Computed values

| formula | symmetry | case | functional | remark | maximum zone-center phonon frequency (no LO-TO splitting) [cm-1] | expt. |
|---|---|---|---|---|---|---|
| triclinic ordered BaSrTiTe₃.₅Se₀.₅ | P1 | - | r2SCAN meta-GGA | without LO-TO splitting | 337 | - |
| orthorhombic Ag1 Rh1 V1 W1 | Pmmm | - | HSE06 hybrid DFT | without LO-TO splitting | 247 | - |
| tetragonal ordered In₀.₂Ga₀.₄Al₀.₄P | I-4m2 | - | PET-OMAD-S (machine-learned potential) | without LO-TO splitting | 446 | - |
| SC16 gallium monoarsenide | Pa-3 | +3% axial strain in the [001] direction | DFT-LDA | without LO-TO splitting | 250 | unstrained GaAs (F-43m): highest zone-centre phonon 267.5 cm⁻¹ (zone-centre TO phonon) |
| MgHg4Se2Te3 | R3m | on the lattice of CdHg4Se2Te3 | DFT (PBEsol) | without LO-TO splitting | 257 | - |
| tetragonal ordered MgCuAs₀.₇₅P₀.₂₅ | I4mm | - | DFT (PBEsol) | without LO-TO splitting | 293 | - |
| monoclinic ordered CsSnBr₀.₅Cl₂.₅ | Cm | - | PET-MAD-S 1.6 (machine-learned potential) | without LO-TO splitting | 261 | - |
| monoclinic Ge1 Pt1 V1 | P2₁/m | - | PET-OMat-S (machine-learned potential) | without LO-TO splitting | 291 | - |
| rhombohedral In2 N1 Zr2 | R-3m | - | PET-MAD-S 1.6 (machine-learned potential) | without LO-TO splitting | 467 | - |
| CaCdMgSi2 | I-4m2 | - | r2SCAN meta-GGA | without LO-TO splitting | 427 | - |
| tetragonal Ag2 Al1 Sb1 Te4 | I-4 | - | r2SCAN meta-GGA | without LO-TO splitting | 286 | - |
| cubic Br6 Cs2 Mg1 Sr1 | Fm-3m | - | HSE06 hybrid DFT | without LO-TO splitting | 215 | - |
| Ti4N4At3Br | Fmm2 | - | rVV10 | without LO-TO splitting | 734 | - |
| Sc2RuCd2 | I4/mmm | on the lattice of Sc2RuZn2 | PET-OMat-S (machine-learned potential) | without LO-TO splitting | 346 | - |
| monoclinic yttrium orthoniobate (YNbO₄) | P2/c | -2.4% axial strain in the [100] direction | r2SCAN meta-GGA | without LO-TO splitting | 815 | unstrained YNbO4 (M fergusonite (monoclinic), C2/c): highest zone-centre phonon 815 cm⁻¹ (powder, Raman-active modes only, Raman spectroscopy) |
| La2NiP2 | I4/mmm | +3% biaxial strain in the (100) plane | DFT-LDA | without LO-TO splitting | 413 | - |
| In4Sb3P | Cm | on the lattice of In4As3P | DFT (PBEsol) | without LO-TO splitting | 344 | - |
| tetragonal Ca1 Ga6 Ni1 | P4/mmm | - | DFT (PBEsol) | without LO-TO splitting | 266 | - |
| rhombohedral Ga5 N3 P2 | R3m | - | PET-OMat-S (machine-learned potential) | without LO-TO splitting | 612 | - |
| tetragonal Cu8 Ru1 | I4/mmm | - | r2SCAN meta-GGA | without LO-TO splitting | 235 | - |
| monoclinic Au2 C2 N2 O1 S1 | Pm | biaxial ε∥ = +1%, (001) plane | HSE06+D3 | without LO-TO splitting | 2323 | - |
| rhombohedral As3 Ga5 N2 | R3m | at 6 gigapascals | MACE-MPA-0 (machine-learned potential) | without LO-TO splitting | 580 | - |
| orthorhombic ordered In₀.₇₅Ga₀.₂₅P₀.₇₅Sb₀.₂₅ | Pmm2 | - | r2SCAN meta-GGA | without LO-TO splitting | 334 | - |
| SnSi3 | P-4m2 | - | r2SCAN meta-GGA | without LO-TO splitting | 458 | - |
| hexagonal In1 Pt5 | P-62m | biaxial ε∥ = +0.8%, (0001) plane | r2SCAN meta-GGA | without LO-TO splitting | 177 | - |
| Cd2Hg4Se3S3 | P1 | - | PET-OMAD-S (machine-learned potential) | without LO-TO splitting | 274 | - |
| tetragonal yttrium oxytelluride (Y₂O₂Te) | I4/mmm | - | PET-OMAD-S (machine-learned potential) | without LO-TO splitting | 495 | - |
| tetragonal As2 Ga4 N1 Sb1 | I-4 | - | PET-MAD-S 1.6 (machine-learned potential) | without LO-TO splitting | 504 | - |
| orthorhombic Ag1 Al3 Cu1 Pt1 | Pmm2 | - | DFT (PBEsol) | without LO-TO splitting | 332 | - |
| orthorhombic ordered SnS₁.₅Se₀.₅ | Ima2 | - | DFT (PBEsol) | without LO-TO splitting | 307 | - |
| tetragonal Cu2 La1 Lu1 O2 Te2 | P4mm | - | HSE06 hybrid DFT | without LO-TO splitting | 454 | - |
| BaAl2AgSi | I4mm | - | PET-OMAD-S (machine-learned potential) | without LO-TO splitting | 305 | - |